LDA gives a (0001) slab of Hg3Mg2Er (P-3m1) a surface energy σ of 0.95 J m⁻².

r²SCAN predicts that Cu3Au3Nb2Se8 (P-43m) has a volume per atom of 25.1 Å^3/atom.

r²SCAN predicts that a (103) slab of AlW2Ta3 (P4/mmm) has a surface energy σ of 2.83 J m⁻².

PBEsol, with HSE06's band energies gives Be2CuBS4 (I-4) (carriers: electrons) an acoustic-mode share of the resistance to electron transport, to the nearest 5 percent of 20 % and an n-type density-of-states effective mass from HSE06 bands of 0.73 m₀.

r2SCAN+rVV10 gives AgPdMg2GeSb (Pmm2) a B_0 of 79 GPa.

r2SCAN+rVV10 predicts that SnBNSe (P21) has a B_0 of 50 GPa.

r2SCAN+rVV10 predicts that ordered Cs0.5Li0.5BeI3 (P1) has a volume per atom of 35.3 Å^3/atom.

r²SCAN predicts that Sn3AgCa3 (C2/m) has a current spin polarisation (positive for majority spin) of 0.00 %, a lowest Drude plasma frequency in any crystal direction of 1.37 eV, a max. eigenvalue of the ω_p tensor of 3.42 eV, a ρλ product of 43.5 10⁻¹⁶ Ω m², a resistivity times electron mean free path along the axis where the product is smallest of 25.2 10⁻¹⁶ Ω m² and a resistivity × electron MFP, worst axis of 124.5 10⁻¹⁶ Ω m².

r²SCAN gives SnBaGe (Pnma) an E_f of -0.59 eV per atom.

HSE predicts that Cd2Nb2O7 (Fd-3m) has a net magnetization of 0.00 μB per atom.

r²SCAN gives a (001) slab of Au3Cu2Fe3 (P4/mmm) a surface energy σ of 1.42 J m⁻².

r²SCAN gives Ir4Si5 (P21/m) a volume per atom of 14.5 Å^3/atom.

r2SCAN+rVV10, from the Fermi surface predicts that ZnHgPt (I4mm) has a ⟨ħω_p⟩ of 6.82 eV.

GGA-PBEsol predicts that Cu5Ca (P6/mmm) has a ρ(300 K) for 8 nm × 8 nm wire of 10.3 μΩ·cm.

r²SCAN gives Cu6Sn5 (C2/c) a shear modulus of 42 GPa and a Young's modulus of elasticity of 110 GPa. Experiment gives it a shear modulus of 32.68 GPa (293 K, from Young's modulus and Poisson's ratio measured in compression) and a Young's modulus of 85.56 GPa (293 K, static compression test).

r²SCAN predicts that Re8WC (Pmn21) has an E_f of 0.01 eV per atom.